At the r2SCAN+rVV10 level, SnClI (Pnma) (under uniaxial strain of +1% in the [010] direction) shows a cell length a of 8.505 Å, a b-axis length of 4.427 Å, a unit-cell parameter c of 10.09 Å, a ρ of 4.913 g cm⁻³, a mean nearest-neighbour distance of 2.772 Å and a shortest Sn–neighbor distance in the first coordination shell of 2.616 Å. When SnClI (Pnma) is measured, a = 8.42, b = 4.43, c = 10.04 Å (X-ray diffraction, on the paper's own axes). At the HSE06 level, TlAgMnSnI6 (R3) shows a cell length a of 8.003 Å, a unit-cell parameter c of 20.92 Å, a ρ of 5.355 g cm⁻³ and a mean nearest-neighbour distance of 3.017 Å. According to r2SCAN, B2 VRu (Pm-3m) (at p = 4 GPa) has a cell length a of 2.972 Å, a ρ of 9.615 g cm⁻³, a mean nearest-neighbour distance of 2.574 Å, a shortest V–neighbor distance in the first coordination shell of 2.574 Å, a longest V bond length in the first coordination shell of 2.574 Å and a relative volume variation of -1.422 %. Experiment gives VRu (Pm-3m) at ambient pressure a = 3.003 Å (polycrystal, X-ray diffraction). At the HSE06 level, Ag2CdSiS2Se2 (C2) (+0.8% (001) biaxial strain) shows a cell length a of 13.23 Å, a b-axis length of 5.728 Å, a unit-cell parameter c of 5.644 Å, a ρ of 4.960 g cm⁻³, a mean nearest-neighbour distance of 2.338 Å and a shortest Cd–neighbor distance in the first coordination shell of 2.593 Å. According to r2SCAN, BaSr2RuSb2O6 (P3m1) (+1% biaxial strain in the (0001) plane) has a cell length a of 5.766 Å, a unit-cell parameter c of 6.753 Å, a ρ of 6.432 g cm⁻³, a mean nearest-neighbour distance of 2.212 Å, a shortest Sb–neighbor distance in the first coordination shell of 2.030 Å and a longest Sb bond length in the first coordination shell of 2.056 Å. According to r2SCAN, wolframite-type nickel tungstate (-2% (010) biaxial strain) has a cell length a of 4.494 Å, a b-axis length of 5.773 Å, a unit-cell parameter c of 4.821 Å, a ρ of 8.138 g cm⁻³, a mean nearest-neighbour distance of 1.869 Å and a shortest O–neighbor distance in the first coordination shell of 1.807 Å. Measurements on NiWO4 (monoclinic wolframite, P2/c) find a = 4.599, c = 4.907 Å (diffraction, on the paper's own axes). According to r2SCAN, Nb3B2 (P4/mbm) has a cell length a of 6.206 Å, a unit-cell parameter c of 3.291 Å, a ρ of 7.870 g cm⁻³, a mean nearest-neighbour distance of 2.229 Å, a shortest Nb–neighbor distance in the first coordination shell of 2.453 Å and a longest Nb bond length in the first coordination shell of 2.813 Å. In experiments on it, a = 6.185, c = 3.281 Å (U3Si2 type) and the density is 7.95 g/cm³ (tetragonal, theoretical density from lattice). At the r2SCAN+D3(BJ) level, hexagonal Sb2Te (P-3m1) (+3% uniaxial strain along [11-20]) shows a cell length a of 4.308 Å, a unit-cell parameter c of 17.54 Å, a ρ of 6.433 g cm⁻³, a mean nearest-neighbour distance of 2.972 Å, a shortest Te–neighbor distance in the first coordination shell of 2.993 Å and a longest Te bond length in the first coordination shell of 3.178 Å. In the lab, unstrained Sb2Te (P-3m1) shows a = 4.272, c = 17.633 Å. At the HSE06 level, tantalum pentoxide (C2/m) (under uniaxial strain of +2.4% in the [001] direction) shows a cell length a of 8.704 Å, a b-axis length of 6.629 Å, a unit-cell parameter c of 6.030 Å, a ρ of 5.728 g cm⁻³, a mean nearest-neighbour distance of 1.872 Å and a shortest Ta–neighbor distance in the first coordination shell of 1.851 Å. When unstrained Ta2O5 (α, orthorhombic (low)) is measured, the density is 8.3 g/cm³. According to PBEsol, Fe2PdNi6 (C2/m) has a cell length a of 7.922 Å, a b-axis length of 3.535 Å, a unit-cell parameter c of 7.520 Å, a ρ of 9.473 g cm⁻³, a mean nearest-neighbour distance of 2.448 Å and an angle between the a and c axes of the conventional cell of 108.3 °. According to r2SCAN, Be3CdHg3S7 (R3m) (under uniaxial strain of -0.5% in the [0001] direction) has a cell length a of 3.817 Å, a unit-cell parameter c of 68.41 Å, a ρ of 5.573 g cm⁻³, a mean nearest-neighbour distance of 2.261 Å, a shortest Hg–neighbor distance in the first coordination shell of 2.452 Å and a longest Hg bond length in the first coordination shell of 2.540 Å. According to HSE06+D3, C6H8B2Te4 (P-1) has a cell length a of 4.756 Å, a b-axis length of 7.018 Å, a unit-cell parameter c of 11.04 Å, a ρ of 2.877 g cm⁻³, a mean nearest-neighbour distance of 1.394 Å and a shortest Te–neighbor distance in the first coordination shell of 1.661 Å.